Computed values

Formula & Space group & System & measured & Method & Remark & Result \\
\hline
AlB2-type ScB2 & P6/mmm & (11-20) surface, 10.9 Å film & work function 5 eV (single crystal, (11-20) face, synchrotron X-ray photoemission) & PBEsol & - & work function 3.75 eV \\
ordered Ge0.375Si0.625 & R3m & substitutional P on the Si site (P_Si) (site 2 of 5), on 1 of 20 sublattice sites & - & mBJ & - & calculated widest gap near the Fermi level 0.620 eV; calculated gap between filled and empty levels 0.000 eV \\
ordered MoGe0.5Si1.5 & Amm2 & - & - & r2SCAN & doubtful & density of states within about 0.2 eV of the Fermi level 0.074 states/eV per atom \\
Ru2Al3 & I4/mmm & (001) surface, 14.4 Å film & - & PET-OMat-S (machine-learned potential) & - & surface energy 1.16 J/m² \\
CoP2 & P21/c & (001) surface, 10.2 Å film & - & PBEsol & - & work function 5.00 eV \\
TlAuP2 & R3m & - & - & PET-MAD-S 1.6 (machine-learned potential) & - & formation energy 0.27 eV per atom \\
(11-20)-oriented N-phase sodium niobium oxide surface & - & 5.5 Å thin film & - & PBE & doubtful: it includes the strain energy of another functional's geometry & surface energy 0.68 J/m² \\
ZrTaC2 & R-3m & neutral H interstitial, 28-atom cell & - & LDA & - & density of states within about 0.4 eV of the Fermi level 0.269 states/eV per atom \\
Ba2SrTi3O9 & P3m1 & - & - & MACE-MPA-0 (machine-learned potential) & - & bulk modulus 112 GPa \\
ordered GaSe0.5S0.5 & R3m & two-dimensional (2D) nanosheet, layer count 2 & - & revPBE+D3(BJ)+SOC & - & calculated smallest direct gap 1.808 eV \\
(110)-oriented MgLaAuAl surface & F-43m & 12.7 Å thin film & - & PBE & - & mean distance to the nearest neighbour 2.982 Å; distance between the film's outermost nuclei 10.86 Å; shortest distance between two atoms 2.943 Å \\
(001)-oriented β-tin elemental silicon surface & I41/amd & 6.6 Å thin film & Si (Fd-3m): work function 4.85 eV (single crystal, (001) face, 2x1 reconstructed clean surface) & LDA & - & work function 4.48 eV \\
AgInTe2 & Fdd2 & - & - & r2SCAN & - & electron effective mass 0.06 electron masses \\
MnB2 & P6/mmm & Mo substituting for Mn, 1 in 8 & - & PBE & - & density of states within about 0.4 eV of the Fermi level 0.317 states/eV per atom; spin polarisation near the Fermi level -17.63 %; net spin moment of the cell 1.012 μB; largest spin moment on one atom 2.326 μB \\
NbSnS4 & P2/m & neutral Sn-on-S antisite (next to 2 Nb and 1 Sn), 24-atom cell & - & PBE+D3(BJ) & - & density of states within about 0.4 eV of the Fermi level 0.268 states/eV per atom \\
SrCa4S5 & R-3m & (11-20) surface, 6.1 Å film & - & r2SCAN & - & electron affinity 2.25 eV \\